Simulation summary

BaAg2GeAs (I4mm) was studied in r²SCAN, where its 5p orbital population per Ba atom (occupied states) equals 6.0, its DOS-weighted average of E − E_F over occupied Ba 5p states equals -13.56 eV, its 4d orbital population per Ag atom (occupied states) equals 9.8, its DOS-weighted average of E − E_F over occupied Ag 4d states equals -4.89 eV, its 4s orbital population per Ge atom (occupied states) equals 1.6 and its DOS-weighted average of E − E_F over occupied Ge 4s states equals -8.54 eV.
Within r²SCAN, MgZn6Al2 (Immm, No. 71) is found to have a width of the photon-energy range with hyperbolic dispersion of 0.00 eV and an interband ε_2 averaged over 800–2500 nm of 76.
C10H10N6O (C2/c, No. 15) was studied in r²SCAN+rVV10 shifted to the HSE06 gap, where its direct absorption edge (α = 1 μm⁻¹) equals 4.34 eV, its computed absorption onset relative to the band gap equals 0.00 eV, its direct absorption edge (α = 10 μm⁻¹) equals 4.40 eV, its direct optical absorption coefficient α at λ = 589 nm equals 0.00 per μm and its ideal solar cell efficiency for a 0.5 μm thick absorber with direct absorption only equals 0.0 %.
Within r²SCAN+rVV10, Na2TlPuI6 (R3, No. 146) is found to have an E(VB) − E(VB−1) in the spin channel of the valence-band maximum of 0.13 eV and a separation of the valence-band edges of the two spin channels of 0.50 eV.
Within r²SCAN shifted to the HSE06 gap, CsNdO2 (P63/mmc, No. 194) (remark: 4f levels left out) is found to have a direct absorption edge (α = 1 μm⁻¹) of 4.37 eV, a computed absorption onset relative to the band gap of 0.12 eV, a direct absorption edge (α = 10 μm⁻¹) of 5.27 eV, a direct optical absorption coefficient α at λ = 589 nm of 0.00 per μm and an ideal solar cell efficiency for a 0.5 μm thick absorber with direct absorption only of 0.0 %.
Within r²SCAN, TaO(AsO4) (Pnma, No. 62) is found to have a modulus of rigidity of 44.2 GPa, a Young's modulus (Y) of 118 GPa, a lateral contraction ratio ν of 0.34, a mass per unit volume of 5.05 g cm⁻³, an inverse volume compressibility of 121 GPa and a universal elastic anisotropy index of 1.2.
Within r²SCAN+U, CeBiO2Cl2 (P4mm, No. 99) is found to have a 5d orbital population per Ce atom (occupied states) of 1.2, a cerium 5d band centre (filled states only, valence band top at zero) of -4.64 eV, a 4f orbital population per Ce atom (occupied states) of 1.2, a cerium 4f band centre (filled states only, valence band top at zero) of -0.36 eV, a 6s orbital population per Bi atom (occupied states) of 1.8 and a bismuth 6s band centre (filled states only, valence band top at zero) of -10.14 eV.
Within r²SCAN, LiPb2PdO6 (P21/c) is found to have an optical absorption per unit volume of a small spherical particle in water between 400 and 700 nm of 8.3 μm²/μm³ and an optical absorption per unit volume of a small spherical particle in water between 700 and 1350 nm of 6.3 μm²/μm³.
LaRhCuAl2 (P4/nmm) was studied in r²SCAN, where its E_f equals -0.69 eV atom⁻¹.
Hf2TiN2 (C2/m, No. 12) was studied in r²SCAN, where its stiffness coefficient c11 equals 446 GPa, its stiffness coefficient c12 equals 101 GPa, its stiffness coefficient c13 equals 123 GPa, its stiffness coefficient c22 equals 410 GPa, its stiffness coefficient c23 equals 144 GPa and its stiffness coefficient c33 equals 374 GPa.
Within HSE06, cadmium antimonide (CdSb) (Pbca, No. 61) is found to have a computed band gap of 0.53 eV. Experimentally, CdSb (Pbca) has a band gap of 0.45 eV (300 K, quoted from Ermanis and Miller).
Within r²SCAN+rVV10, C8H12Cl2N2O2 (P-1, No. 2) is found to have an electron density-of-states effective mass of 6.7 m₀, an effective density of states for electrons at T = 300 K of 4.3e+20 per cm³, a CB1–CB2 separation of 0.05 eV, an effective mass of a hole (m*_h) of 6.6 m₀, a m_h* (DOS) of 9.6 m₀ and a 300 K effective density of valence-band states N_V of 7.4e+20 per cm³.
Within r²SCAN, Rb2TiMoN4 (I-4, No. 82) is found to have an effective mass of conduction electrons within the a–b plane of 0.56 m₀ and a conduction-band effective mass along c of 0.79 m₀.
Within r²SCAN, AgAu4Sb (Cmmm, No. 65) is found to have an Ag 4d partial density of states at the Fermi level per eV per Ag atom of 0.058, an Au 5d partial density of states at the Fermi level per eV per Au atom of 0.086, a Sb 5s partial density of states at the Fermi level per eV per Sb atom of 0.062 and a Sb 5p partial density of states at the Fermi level per eV per Sb atom of 0.52.
Within r²SCAN+rVV10, AgNb4P2S20 (C2/c, No. 15) is found to have a density of states at the Fermi energy of 0.12 per eV per atom.
CsMnP2Se7 (C2, No. 5) was studied in r²SCAN+rVV10, where its magnetic moment per atom equals 0.36 μ_B/atom.